## monoclinic Sc3CoGa3 intermetallic (#12)
DFT (r2SCAN) results
largest spin moment within a sphere: 1.24 μB

## tetragonal europium tin hydride (Eu5Sn3H) (#140)
DFT (r2SCAN) results
largest spin moment within a sphere: 6.87 μB
best other order less best altermagnet: -6.4 meV per magnetic atom

## monoclinic Tl3USb2Se6 (#12)
r2SCAN+rVV10 results
largest spin moment within a sphere: 2.60 μB

## tetragonal barium lanthanum cobalt phosphide (BaLaCo4P4) (#123)
DFT (r2SCAN) results
largest spin moment within a sphere: 0.69 μB

## tetragonal rubidium manganese antimonide (RbMnSb) (#129)
r2SCAN+rVV10 results
largest spin moment within a sphere: 4.28 μB
experiment: ordered moment = 4.22 μB (powder, for Mn, 9.9 K, neutron diffraction)

## tetragonal LaFeSn intermetallic (#129)
DFT (r2SCAN) results
largest spin moment within a sphere: 2.83 μB

## orthorhombic MnNiAl12 intermetallic (#38)
DFT (r2SCAN) results
largest spin moment within a sphere: 1.60 μB

## YCoH4 (Cmcm)
DFT (r2SCAN) results
largest spin moment within a sphere: 1.22 μB